formula, space group, case, measured, method, remark, calculated band gap [eV]
cesium copper oxide CsCu₃O₂, P-3m1, -, -, vdW-DF3-opt2, -, 1.52
nickel telluride NiTe, R-3m, uniaxial [1-100] strain of +2%, -, HSE12s+SOC, -, 0.00
ThCr2Si2-type LaNi₂As₂, -, "+1.5% (001) biaxial strain, out-of-plane dimension fixed", -, WC, -, 0.00
barium arsenide BaAs, P-6m2, at the lattice parameters of BaSb, -, B3LYP, -, 1.09
BiSeBr, P2₁/m, "[010], [100] shear strain component = +2.25%", unstrained BiSeBr (Pnma): optical gap 1.54 eV (light polarised E perpendicular to c), B3LYP, -, 2.30
gold zinc germanide Au₂ZnGe, Fm-3m, -, -, HSE06, -, 0.00
intermetallic Zr₃Pt₂RhZn₃, P-62m, -, -, PBEsol, -, 0.00
CsPbCO₃F, P-6m2, "(0001) biaxial strain, ε = +1.5%", unstrained CsPbCO3F (P-6m2): band gap 4.15 eV, SCAN, -, 3.96
Mg3ZnS4, R-3m, -, -, TASK, -, 3.31
ZnGeO₃, R32, at the lattice parameters of ZnSnO₃, -, HSE06, -, 2.57
hafnium aluminum silicide Hf₂AlSi₂, Immm, "(010) biaxial strain, ε = -1.6%", -, HSE06, -, 0.00
barium bismuth sulfide BaBi₂S₄, R-3m, at the lattice parameters of SrBi₂S₄, -, r2SCAN+rVV10, -, 1.20
WGeSi, P-62m, -, -, r2SCAN, -, 0.00
Y2Ge2O7, C2/m, -, -, MGGAC, -, 5.11
strontium calcium sulfide Sr₄CaS₅, I4/mmm, -, -, HSE06, -, 3.44
intermetallic La₂PtAl₃, R-3m, -, -, HSE06, -, 0.00
Pb2CdSSe2, P-3m1, -, -, TPSSh, -, 1.04
Nb3Au2, I4/mmm, "+3% uniaxial strain along [100], other dimensions held", -, OFR2, -, 0.00
cesium tin mercury bromide Cs₂SnHgBr₆, R-3, "+3.6% (0001) biaxial strain, out-of-plane dimension fixed", -, SCAN, -, 0.47
Cs₃AsO₄, P6₃, -, -, BLYP, -, 2.66
nitratine (NaNO3), R-3c, -, -, DD-RSH-CAM, -, 9.51
B₃As₂Sb, P3m1, -, -, LDA, -, 0.66
intermetallic LiLuNiSn, F-43m, "(001) biaxial strain, ε = +2%", -, OFR2, -, 0.37
BC8 Si, -, "(001) biaxial strain, ε = -3%", "unstrained Si (BC8, Ia-3): band gap 0.03 eV (direct)", MS2, -, 0.00
chromium selenide CrSe, P6₃/mmc, -, -, AM05+SOC, not the ground state, 0.00
Ru3Rh, Pm-3m, -, -, HSEsol, -, 0.00
SrAlGaS₂Se₂, Ama2, -, -, CAM-B3LYP, -, 6.93
Bi₃SbO₂Se₄, Cm, -, -, HISS+SOC, -, 0.91
niobium boride Nb₃B₄, Immm, "[010], [001] shear strain component = +1.5%", "unstrained Nb3B4 (Immm): band gap 0 eV (metallic, no gap)", optPBE-vdW, -, 0.00
zirconium titanium nitride ZrTi₂N₃, P4/nmm, -, -, rev-vdW-DF2, -, 0.00
α-cristobalite GeO2, P41212, "+3% biaxial strain in the (110) plane, other dimensions held", unstrained GeO2 (amorphous): optical gap 5.63 eV, PBE0, -, 6.19
cesium actinium telluride CsAcTe₂, P6₃/mmc, -, -, MVS, -, 2.65